Calculated properties

With r2SCAN, we obtain for In3S5 in P-1 an atomic volume of 22.5 Å³/atom. Calculations on IrIn₄I in P4/nbm with r2SCAN yield a volumetric mass density of 7.25 g cm⁻³, an energy relative to competing phases of 214 meV/atom, a cohesive energy (E_coh) of 3.14 eV per atom and a density of states at the Fermi level of 0.41 per eV per atom. Calculations on BaYbY₂O₅ in Cmcm with PBE yield a magnetic moment per atom of 0.01 μB per atom. With PBE0, we obtain for SrSm₂Zr₄F₂₄ in P4/mmm a volumetric mass density of 3.02 g cm⁻³ and an energy relative to competing phases of 125 meV/atom. With r2SCAN+U, we obtain for Ac₂Ni₂O₅ in Pbam a magnetic moment per atom of 0.00 μB per atom. Calculations on Lu₂AgH₂ in I4/mmm with r2SCAN+D3 yield a ΔH_f of -0.60 eV per atom. Calculations on FeGa₂Se₄ in I-42m with r2SCAN yield a magnetic moment per atom of 0.00 μB per atom. With r2SCAN, we obtain for Nb₆IrSi in C2 an atomic volume of 17.4 Å³/atom. Calculations on FeO in C2/c with r2SCAN+U yield a volumetric mass density of 5.67 g cm⁻³ and an energy relative to competing phases of 93 meV/atom. When FeO (wüstite, Fm-3m) is measured, the density is 5.7 g/cm³. With r2SCAN, we obtain for CdSiF₆ in Fm-3m an atomic volume of 14.9 Å³/atom. With r2SCAN+U+rVV10, we obtain for MnMoO₄ in I4₁/a a ΔH_f of -2.03 eV per atom. Measurements on MnMoO4 (C2/m) find a formation enthalpy of -284.8 kcal/mol (298 K, solution calorimetry). Calculations on KBe₂H₅ in C2 with DD-RSH-CAM yield a calculated band gap of 7.75 eV. Calculations on Y₂NiOs₃ in P6₃/mmc with r2SCAN yield a volumetric mass density of 12.91 g cm⁻³, an energy relative to competing phases of 22 meV/atom, a cohesive energy (E_coh) of 6.55 eV per atom and a density of states at the Fermi level of 0.49 per eV per atom. Calculations on GdHg₃Tl₂ in P6₃22 with r2SCAN yield an atomic volume of 26.6 Å³/atom. With PBEsol+U, we obtain for AlU₃O₆(OH)₆ in R-3 a band strength A of the most intense infrared absorption of 5732 km/mol per formula unit, a summed intensity of all IR-active modes per unit volume of 100.24 km/mol per Å³, an IR intensity ratio I_max/ΣI of 23 % and a highest Γ-point phonon frequency without LO–TO splitting of 3304 1/cm. Calculations on AgLuF₄ in I4₁/amd with r2SCAN+rVV10 yield a magnetic moment per atom of 0.00 μB per atom. Calculations on KB₃O₅ in C2 with HSE06 yield a ΔH_f of -2.46 eV per atom. In the lab, K2B6O10 (phase not stated) shows a formation enthalpy of -1107.4 kcal/mol (polycrystal, 298 K, solution calorimetry). Calculations on Fe₄RhP in P-3m1 with r2SCAN yield a magnetic moment per atom of 1.85 μB per atom. With r2SCAN+rVV10, we obtain for PbBr2 in P-3m1 an atomic volume of 35.1 Å³/atom. Measurements on PbBr2 (Pnma) find a volume of 30.34 Å³/atom (diffraction). With r2SCAN+rVV10, we obtain for CuHgSBr in Pmma a magnetic moment per atom of 0.00 μB per atom. Calculations on NaN3 in R-3m with PBE yield a modulus of rigidity (G) of 7 GPa and a Young's modulus (Y) of 19 GPa. With r2SCAN, we obtain for CuFe₃O₆ in P2₁ a volumetric mass density of 5.50 g cm⁻³, an energy relative to competing phases of 49 meV/atom and a cohesive energy (E_coh) of 4.87 eV per atom. With PBE, we obtain for La₂WO₆ in P-3m1 a calculated lowest direct bandgap of 2.75 eV. With HSE06, we obtain for Ge2N2S in Cmc21 an atomic volume of 15.8 Å³/atom. With r2SCAN, we obtain for YFe₂H₄ in I4₁/a a magnetic moment per atom of 0.78 μB per atom. As measured, YFe2H4 (phase not stated) has a saturation moment per atom of 0.523 μB (4.2 K, nominal hydrogen content). Calculations on AcFeO₂ in R-3m with r2SCAN+U yield a ΔH_f of -2.37 eV per atom. Calculations on RbNbO₃ in P4mm with r2SCAN yield a ΔH_f of -2.71 eV per atom. Calculations on Tl2Zr(BO3)2 in R-3m with r2SCAN+rVV10 yield a magnetic moment per atom of 0.00 μB per atom. Calculations on Bi₂S₁₁ in Pmn2₁ with DD-r2SCANH with spin-orbit coupling yield a bandgap difference (lowest direct − fundamental, DD-r2SCANH) of 0.20 eV. With r2SCAN, we obtain for AsSeS in P3₁21 an energy relative to competing phases of 55 meV/atom and a cohesive energy (E_coh) of 2.86 eV per atom. Calculations on EuZrS₃ in Pnma with r2SCAN yield a ΔH_f of -2.10 eV per atom. Calculations on RaAc₂S₄ in Pnma with HSE06 yield a calculated lowest direct bandgap of 3.08 eV, a volumetric mass density of 6.23 g cm⁻³ and an energy relative to competing phases of -14 meV/atom.